Computed values

PBE run on C1 Hf1 N1 Zr1 (P6̄m2, No. 187), -3% equibiaxial strain in (0001) finished: computed band gap = 0.0 eV
PBE run on Ga4P3Sb (Amm2), on the lattice of In4P3Sb finished: computed band gap = 0.0 eV
LDA run on C1 N4 Ti5 (Immm, No. 71), ε_[001] = -0.8%, uniaxial finished: computed band gap = 0.0 eV
optB86b-vdW run on Hg1 Ni2 Se3 (P3̄m1, No. 164), using the Pt₂HgSe₃ cell parameters finished: computed band gap = 0.0 eV
PBEsol run on hexagonal CdTe finished: computed band gap = 0.7 eV [observed: CdTe (P63mc): band gap 1.47 eV (film, UV-Vis absorption)]
PW91 run on Mo1 W1 (Ama2, No. 40) finished: computed band gap = 0.0 eV
r2SCAN run on cubic perovskite BaZrO₃ finished: computed band gap = 3.7 eV [observed: band gap 4.8 eV (cubic perovskite, powder, UV-visible spectroscopy)]
PBE run on HgPSe2 (R-3m), at 0.5 GPa finished: computed band gap = 0.0 eV